First-principles data

Calculations on Nb3Mn2Fe (space group P4/mmm) with r2SCAN meta-GGA yield a cell volume per atom of 14.3 Å3/atom.
With HSEsol+SOC, we obtain for BaCaAs2 (space group P-6m2) (-1% uniaxial strain along [1-100]) a cell volume per atom of 30.4 Å3/atom.
Experimentally, unstrained Ag (Fm-3m) has a volume of 17.05 Å³/atom (293 K, diffraction). With DFT-LDA, we obtain for 3C-Ag (+2% uniaxial strain along [110]) a cell volume per atom of 16.1 Å3/atom.
With BEEF-vdW, we obtain for Sr2SeH2 (space group I4/mmm) a cell volume per atom of 21.0 Å3/atom.
With MACE-MPA-0 (machine-learned potential), we obtain for KRb3In4Pb2Sn2 (space group I4mm) a cell volume per atom of 37.6 Å3/atom.
Calculations on CrW2CN2 (space group C2) (at 5 GPa) with DFT (PBEsol) yield a cell volume per atom of 9.4 Å3/atom.
Experiment gives ThSiO4 (I41/amd) a volume of 13.39 Å³/atom (diffraction). With DFT (PBEsol), we obtain for ThSiO4 (space group I41/amd) a cell volume per atom of 13.4 Å3/atom.
Calculations on InGa3NSb3 (space group Cm) with DFT (PBEsol) yield a cell volume per atom of 22.3 Å3/atom.
Calculations on Al2PAs (space group P3m1) (at 1 GPa) with r2SCAN meta-GGA yield a cell volume per atom of 21.4 Å3/atom.
Calculations on AlB2 (space group P6/mmm) with r2SCAN meta-GGA yield a cell volume per atom of 8.5 Å3/atom.
Calculations on Na3LiZr2Se6 (space group C2/m) with DFT (PBEsol) yield a cell volume per atom of 22.6 Å3/atom.
With DFT (PBEsol), we obtain for CsSnFBr2 (space group P21/m) a cell volume per atom of 30.3 Å3/atom.